wurtzite CdO(11-20) slab, 3.6 Å film by HSE03 → electron affinity 4.47 eV
Ge2SSe [Pmc21], sheet, 1 layer by HSE06@PBE → electron affinity 3.08 eV
InP, (110) film, about 8 Å thick, with As for the outermost P by PBE+D3 → electron affinity 3.76 eV
orthorhombic GeS [Pnma], sheet, 4 layers by HSE06@PBE → electron affinity 3.35 eV [experiment: GeS (Pnma): electron affinity 4.11 eV (photoemission ionisation energy minus band gap)]
Br3Cl3CsKPt(11-20) slab [R3m], 15.0 Å film by PBE → electron affinity 4.96 eV
CdNa2Se4Sn(010) slab [C2/m], 8.0 Å film by revPBE → electron affinity 3.75 eV
alpha-quartz O2Si(0001) slab, 9.1 Å film by r²SCAN → electron affinity 4.41 eV [experiment: O2Si (amorphous): electron affinity 0.9 eV (300 K, approximate)]
ordered In0.5Ga0.5Se [P-3m1], sheet, 3 layers by HSE06@PBE (remark: doubtful) → electron affinity 4.38 eV
ordered In0.5Al0.5P(11-20) slab [R3m], 9.9 Å film by HSE06 → electron affinity 4.13 eV
ordered Sb2Se1.5Te1.5 [Cm], sheet, 2 layers by LDA (remark: doubtful) → electron affinity 5.02 eV
ordered Mg0.25Cd0.75I2, sheet by PBE → electron affinity 4.01 eV
In3ScTe4(100) slab [I-42m], 4.1 Å film by PBE → electron affinity 4.29 eV
ordered Ge0.5Si0.5O2(001) slab [P21/c], 9.4 Å film by PBE → electron affinity 4.47 eV
Se2SnZn [R3m], sheet, 2 layers by HSE06@PBE (remark: doubtful) → electron affinity 3.81 eV
ordered ZnS0.5Te0.5(11-20) slab [P3m1], 4.0 Å film by HSE06 → electron affinity 2.55 eV
ordered Ga0.2Al0.8As0.2Sb0.8(010) slab [P1], 6.5 Å film by r²SCAN → electron affinity 4.83 eV